When unstrained YZn (Pm-3m) is measured, the volume is 22.90 Å³/atom (diffraction).
Q: What does PET-MAD-S 1.6 (machine-learned potential) give for B2 YZn (#221) (ε_biax = -1% in the (111) plane)?
A: The mean atomic volume is 22.4 Å³ per atom.

Measurements on CdF2 (Fm-3m) find a formation enthalpy of -698.7 kJ/mol (298 K).
Q: What does PBE+D4 give for CdF2 (P42/mnm)?
A: The ΔEf is -2.19 eV/atom.

Measurements on ZnS (zincblende, F-43m) find a band gap of 3.66 eV (300 K).
Q: What does PBE give for zinc(II) sulfide (#194)?
A: The calculated Eg (direct) is 1.523 eV.

Task: estimate the PBE result for Co3Ga3Al4 (Im-3m).
Answer: net magnetization 0.00 Bohr magnetons per atom

Task: estimate the PBE result for Ge8SiC (Imm2) (+3.38% shear strain between [100] and [010]).
Answer: mean nearest-neighbour distance 2.360 angstrom, shortest center-to-vertex distance in the C coordination polyhedron 2.205 angstrom and largest C–ligand distance in the first coordination shell 2.205 angstrom

Q: What does PBEsol give for Al5BP6 (Cm) (on the lattice of Ga5BP6)?
A: The calculated Eg (direct) is 1.354 eV.

Task: estimate the PBEsol result for CoNi₆Cu (#123) (uniaxial strain ε = +0.8% along [001]).
Answer: electronic density of states near the Fermi level (within about 0.2 eV) 1.171 states/eV per atom, near-EF spin polarization -71.86 %, largest on-site spin moment 1.831 μB and E_strained − E_unstrained 0.290 meV per atom

Task: estimate the PBE result for Fe₂CoNi (#8) (external pressure of 5 GPa).
Answer: calculated band gap 0.00 eV

Task: estimate the rigid-ion Morse (force field) result for Ba3ZrTi2O9 (Pmm2) (+1.12% shear strain between [100] and [010]) (remark: doubtful).
Answer: E_strained − E_unstrained 0.582 meV per atom and tangential stress 1.230 GPa

Q: What does vdW-DF2 give for RuCo (R-3m) (remark: not the ground state)?
A: The electronic density of states near the Fermi level (within about 0.2 eV) is 1.385 states/eV per atom, the average electron speed at the Fermi level is 4.123 10⁵ m/s, the near-EF spin polarization is -19.01 % and the largest on-site spin moment is 1.110 μB.

Task: estimate the PBE+U result for KCr7O12 (R-3).
Answer: cell parameter a 10.79 angstrom and cell length c 6.145 angstrom

Task: estimate the PBEsol result for Cd₂ZnS₂Se (#44) (uniaxial strain ε = +1% along [100]).
Answer: largest Zn–ligand distance in the first coordination shell 2.462 angstrom and average lateral strain -0.342 %

Task: estimate the PBEsol result for GaVS₄ (#65) (external pressure of 7.5 GPa).
Answer: electronic density of states near the Fermi level (within about 0.2 eV) 0.402 states/eV per atom

Q: What does optB88-vdW give for WVC₂ (#25) (ε_biax = +2% in the (001) plane)?
A: The electronic density of states near the Fermi level (within about 0.2 eV) is 0.768 states/eV per atom, the average electron speed at the Fermi level is 2.928 10⁵ m/s, the E_strained − E_unstrained is 16.64 meV per atom and the mean biaxial stress (tension positive) is 12.99 GPa.

In experiments on CdS (P63mc), the Young's modulus is 45 GPa, the Poisson's ratio is 0.38, the longitudinal speed of sound is 4.5 km/s (300 K) and the transverse speed of sound is 1.8 km/s (300 K). In experiments on CdS (hexagonal, P63mc), the shear modulus is 15 GPa (293 K, polycrystal average from single-crystal data).
Task: estimate the LDA result for rock-salt CdS (Fm-3m).
Answer: G_Hill 39.75 GPa, Hill-averaged Young's modulus 104.9 GPa, E − EWZ 14.11 meV per atom, Poisson's ratio νH in the Hill approximation 0.319, longitudinal sound speed in the polycrystalline material 4.876 km s⁻¹ and speed of sound (shear waves, polycrystal) 2.514 km s⁻¹

Experiment gives PbS (Fm-3m) a bulk modulus of 62.8 GPa (rocksalt (B1)).
Q: What does PBE give for galena (PbS) (Fm-3m)?
A: The compression modulus is 53 GPa.